Computed values

Calculations on B2CoNi (space group Pmn2_1, No. 31) with PET-OMat-S (machine-learned potential) (remark: without LO-TO splitting) yield a maximum zone-center phonon frequency (no LO-TO splitting) of 723 cm-1.

Calculations on the (10-10) surface of MoRe (space group R-3m) (4.0 Å film) with DFT (PBE) yield an average nearest-neighbor distance of 2.551 angstrom, a film thickness measured between the outermost atomic centers of 2.735 angstrom and a minimum distance between any two atoms of 2.521 angstrom.

With WC, we obtain for the (001) surface of AuPd2 (space group Cmcm, No. 63) (9.9 Å thick film) a N(E) within ~0.2 eV of EF of 1.244 states/eV per atom.

With HSE06 hybrid DFT, we obtain for a neutral Si interstitial in Ge2Si5 (space group Imm2) (28-atom cell) a theoretical energy gap between occupied and unoccupied states of 0.000 eV.

Calculations on a two-dimensional structure of Cd2PS6Sb with r²SCAN+D3(BJ) (remark: doubtful) yield a valence band maximum below the vacuum level of 6.42 eV.

With rVV10, we obtain for the (100) surface of hafnium oxide (space group Pca2_1, No. 29) (10.4 Å thick film) a theoretical direct gap Eg,dir of 4.020 eV. In experiments on bulk HfO2 (phase not stated), the smallest direct gap is 5.9 eV.

With HSE06@PBE, we obtain for a sheet of BAs (space group P-6m2) (4 layers) a theoretical direct gap Eg,dir of 1.013 eV. Measurements on bulk BAs (zinc blende, F-43m) find a smallest direct gap of 4.12 eV (300 K, spectroscopic ellipsometry).

Calculations on MoS4Se3TeW3 (space group Pm, No. 6) with r²SCAN+D3(BJ) yield a volume per atom of 19.8 Å^3/atom.

Calculations on the (010) surface of SrCaCd4Sb4 (space group C2/m) (7.0 Å film) with AM05 yield a theoretical direct gap Eg,dir of 0.535 eV.

Calculations on the (11-20) surface of InN2Sc (space group R-3m, No. 166) (4.9 Å thick film) with PET-OMat-S (machine-learned potential) yield an E_surf of 2.04 J m-2.

With r2SCAN meta-GGA, we obtain for a neutral Hf vacancy defect in FeB-type hafnium monosilicide (periodic cell with 32 atoms) an average outward breathing displacement of the defect's nearest neighbours of -0.070 angstrom and a largest displacement of a host atom of 0.103 angstrom.

With DFT (PBE), we obtain for a neutral In vacancy in CdInAlO4 (space group R3m) (28-atom cell) a M_tot per cell of 3 μ_B and a maximum local spin moment of 0.266 μ_B.